double perovskite Cs$_{2}$NaSmCl$_{6}$, pressure: 6 GPa
functional: r2SCAN meta-GGA
volume: 27 A^3/atom

ScNi$_{4}$Zn (space group F-43m, No. 216), biaxially strained by +1.5% in the (001) plane
functional: DFT-LDA
D(E) averaged from about 0.2 eV below to about 0.2 eV above E$_{F}$: 0.658 states/eV per atom

MgHgTe$_{2}$ (space group Pmn2$_{1}$, No. 31), -0.75% [010] uniaxial strain
functional: r2SCAN meta-GGA
volume: 35 A^3/atom

C14H8Hg2I4S6 (space group P-1)
functional: r2SCANh
calculated E$_{gap}$: 2.6 eV

Li$_{2}$AgCl (space group Cmcm, No. 63)
functional: DFT-LDA
enthalpy of formation: -1.0 eV per atom

Pb$_{2}$HfTiO$_{6}$ (space group P4/mmm, No. 123)
functional: rSCAN
reciprocal of the direction-averaged inverse hole effective mass: 0.461 m_e

Pb3Zn2Se2Te3 (space group Immm)
functional: MACE-MPA-0 (machine-learned potential)
enthalpy of formation: -0.3 eV per atom

Co$_{4}$CuNiAl$_{2}$ (space group Cmmm, No. 65)
functional: MACE-MPA-0 (machine-learned potential)
volume: 12 A^3/atom

BaAl$_{2}$TiO$_{6}$ (space group P4/mmm, No. 123)
functional: DFT (PBEsol)
electron band mass: 0.92 m_e

UPt4Ag (space group F-43m)
functional: DFT (PBEsol)
bulk modulus B: 225 GPa

Ba$_{2}$SnZr$_{3}$O$_{9}$ (space group P4/mmm, No. 123), lattice parameters set to Pb$_{2}$SnZr$_{3}$O$_{9}$ values
functional: r2SCAN meta-GGA
average nearest-neighbour interatomic distance: 2.245 Å
⟨d⟩ from the Ba site to its 12 NNs: 2.946 Å

CdCu$_{2}$I$_{4}$ (space group I-42m, No. 121)
functional: DFT (PBEsol)
remark: doubtful
one-third of the trace of the high-frequency dielectric tensor: 5.893
static refractive index n(0) averaged over directions: 2.428

HfSi$_{4}$C$_{4}$Sn (space group Cm, No. 8)
functional: WC
remark: doubtful: it includes the strain energy of another functional's geometry
enthalpy of formation: 0.2 eV per atom

YRu$_{3}$B$_{2}$ (space group P6/mmm, No. 191)
functional: HSE12s
volume: 13 A^3/atom
experimental value: volume = 13.13 Å³/atom (diffraction)

ReCoIn (space group I4mm)
functional: DFT-LDA
volume: 14 A^3/atom

Co3Al3Si (space group R-3m)
functional: r2SCAN meta-GGA
enthalpy of formation: -0.4 eV per atom